DFT results

At the r2SCAN meta-GGA level, CdMnSe2 (Cm) shows a magnetic moment per atom of 0.00 Bohr magnetons per atom.
At the PBEsol+SOC level, Pd6NiBi (P4/mmm) (+2% uniaxial strain along [001]) shows a magnetic moment per atom of 0.16 Bohr magnetons per atom.
According to TPSSh, Fe2As2N3Br3 (P1) has a magnetic moment per atom of 0.00 Bohr magnetons per atom.
At the rVV10+U level, LaMnSbO6 (P312) ((0001) in-plane biaxial strain of -1%) shows a magnetic moment per atom of 0.33 Bohr magnetons per atom.
According to r2SCAN meta-GGA, Ir12Co2Ni (I4/m) ((001) in-plane biaxial strain of +0.8%) has a magnetic moment per atom of 0.41 Bohr magnetons per atom.
At the r2SCAN+rVV10 level, MnSn2O2Cl2 (C2/m) (up-up-down spin configuration) shows a magnetic moment per atom of 0.24 Bohr magnetons per atom.
At the DFT (PBEsol) level, UNi4In (F-43m) (+0.5% uniaxial deformation along [110]) shows a magnetic moment per atom of 0.04 Bohr magnetons per atom.
At the SCAN+rVV10 level, Fe2CoMn3 (P2/m) (-1.5% biaxial strain in the (010) plane, other dimensions held) shows a magnetic moment per atom of 0.00 Bohr magnetons per atom.
According to r2SCAN meta-GGA, Ti3GaVSe8 (R3m) has a magnetic moment per atom of 0.15 Bohr magnetons per atom.
At the r2SCAN meta-GGA level, Mn2Au5Si (Pbam) shows a magnetic moment per atom of 1.13 Bohr magnetons per atom.
At the r2SCAN meta-GGA level, Pd3Co2 (Cmmm) shows a magnetic moment per atom of 1.01 Bohr magnetons per atom.
According to LDA (VWN), Cu5Co3PtNi (P4mm) has a magnetic moment per atom of 0.53 Bohr magnetons per atom.
According to HISS, Fe5Al3 (Cmmm) (+1.5% uniaxial deformation along [001]) (remark: doubtful: the cells may be in different spin or electronic states, so their differences needn't come from the stated change) has a magnetic moment per atom of 1.58 Bohr magnetons per atom.
At the rVV10 level, Fe2CoGe (P4/mmm) shows a magnetic moment per atom of 1.29 Bohr magnetons per atom. As measured, Fe2CoGe (F-43m) has a saturation moment per atom of 1.35 μB (polycrystal, 5 K, SQUID magnetometry at 5 T).
According to OFR2, Hf2CrPt (P4/mmm) has a magnetic moment per atom of 0.16 Bohr magnetons per atom.
At the r2SCAN meta-GGA level, ScVTa2O8 (P2) (+1.5% biaxial strain in the (001) plane) shows a magnetic moment per atom of 0.17 Bohr magnetons per atom.